Computed values

Task: estimate the PBEsol result for ScTi2B4 in Immm.
Answer: ΔH_f -0.87 eV per atom

Task: estimate the PET-OMat-S (machine-learned potential) result for NaRhSe2 in P-3m1 (remark: without LO-TO splitting).
Answer: highest-frequency Γ mode without LO–TO splitting 230 1/cm

Task: estimate the rigid-ion Morse (force field) result for SnO2 in Pbca (+1.5% biaxial strain in the (001) plane) (remark: doubtful: this method may have relaxed the cell to another structure than the given one).
Answer: wavenumber of the lowest-lying optical phonon at the Brillouin zone centre (negative if imaginary) 38.46 1/cm

Q: What does PET-OMAD-S (machine-learned potential) give for ZrSeTe in F-43m?
A: The shear modulus (VRH average) is 19.45 GPa, the E_VRH is 49.02 GPa, the c11 is 55.17 GPa, the c12 is 23.52 GPa, the c44 is 22.33 GPa and the Poisson's ratio (Hill) is 0.260.

Q: What does PBEsol give for LuVO4 in P2/c (remark: without LO-TO splitting)?
A: The highest-frequency Γ mode without LO–TO splitting is 835 1/cm.
In the lab, LuVO4 (I41/amd) shows a highest zone-centre phonon of 900 cm⁻¹ (single crystal, polarized micro-Raman spectroscopy).

Task: estimate the HSE06 result for Ga2AlP3 in I-4m2 (+1% biaxial strain in the (001) plane).
Answer: computed energy gap 2.18 eV

Q: What does PBEsol give for Y3GaO6 in Cmc21 (P = 8 GPa)?
A: The wavenumber of the lowest-lying optical phonon at the Brillouin zone centre (negative if imaginary) is 93.58 1/cm.

Task: estimate the PBEsol result for Hf2TiC2 in R-3m.
Answer: c33 322.2 GPa, c44 51.03 GPa, unscreened plasma energy averaged over polarisation directions 3.374 eV, basal-plane Drude plasma energy ħω_p 3.661 eV, intraband plasma energy for polarisation parallel to the c axis 2.709 eV and directionally averaged resistivity–mean free path product 18.37 10⁻¹⁶ Ω m²